We ran DFT-PBEsol on Zr2AlC MAX phase in P63/mmc (biaxially strained by -1% in the (0001) plane) and found that its DOS within ~0.2 eV of E_F is 0.344 states/eV per atom, its E_strain is 3.277 meV atom⁻¹ and its mean in-plane stress σ_∥ (positive = tensile) is -3.093 GPa.
We ran SevenNet-0 (machine-learned potential) on tetragonal BaCrSb2 in I4/mmm (-2.25% strain applied along the [001] axis) and found that its E_strain is 1.619 meV atom⁻¹ and its uniaxial stress (tension positive) is -0.797 GPa.
When rhombohedral TiNb4C2N3 in R-3m is calculated with PET-MAD-S 1.6 (machine-learned potential), the heat of formation is -1.06 eV/atom.
When tetragonal Sr2SnRuO6 in I4/m is calculated with MACE-MPA-0 (machine-learned potential), the atomic volume is 13.2 Å^3/atom.
When Sr2ZrTiO6 in I4/m (+1% uniaxial strain along [001], other dimensions held) is calculated with DFT-r2SCAN, the total (electronic + ionic) dielectric constant is 83.9.
We ran DFT-PBE on Ruddlesden-Popper Sr2TiO4 in I4/mmm and found that its total (electronic + ionic) dielectric constant is 105.5. When it is measured, the static permittivity is 50.
We ran DFT-PBEsol on rhombohedral Ge2ZrSnO6 in R3m (pressurized to 9 GPa) and found that its a-axis lattice constant is 5.696 angstrom, its unit-cell edge length c is 13.84 angstrom, its theoretical density is 5.778 g/cc, its mean nearest-neighbour (NN) spacing is 1.982 angstrom, its smallest first-neighbour distance of tin is 1.982 angstrom and its longest Sn bond length in the first coordination shell is 2.102 angstrom.
When Hg4Cr2As3I3 in Pm (-0.75% biaxial strain in the (100) plane) is calculated with PET-OMat-S (machine-learned potential), the E_strain is 0.321 meV atom⁻¹ and the mean in-plane stress σ_∥ (positive = tensile) is -0.207 GPa.
When hexagonal indium bismuthide (InBi) in P63/mmc is calculated with DFT-PBEsol (remark: doubtful: it includes the strain energy of another functional's geometry), the total energy with respect to the P4/nmm structure is 86.93 meV atom⁻¹.
We ran DFT (LDA) on perovskite calcium hafnate and found that its longest Hf bond length in the first coordination shell is 2.060 angstrom.
When orthorhombic ZnNi2O4 in Cmcm is calculated with PET-OMat-S (machine-learned potential) (remark: not the ground state), the total energy with respect to the I41/a structure is 118.2 meV atom⁻¹.
We ran MACE-MPA-0 (machine-learned potential) on EuSiSb2 in P3m1 and found that its atomic volume is 33.6 Å^3/atom.
When a two-dimensional (2D) nanosheet of lead(II) sulfide (PbS) is calculated with DFT-PBEsol, the ionisation energy is 4.42 eV.
We ran DFT-PBE on a two-dimensional (2D) nanosheet of manganese chloride (MnCl2) (lattice parameters set to MgCl2 values) and found that its magnetic moment per atom is 1.67 μB/atom.
We ran MEAM (force field) on tetragonal FePt3 in P4/mmm and found that its atomic volume is 14.2 Å^3/atom. Measurements on FePt3 (Pm-3m) find a volume of 14.42 Å³/atom (diffraction).
We ran DFT-HSE06 on monoclinic K2BaGeO4 in C2 (lattice parameters set to K2PbGeO4 values) and found that its computed band gap E_g is 4.46 eV.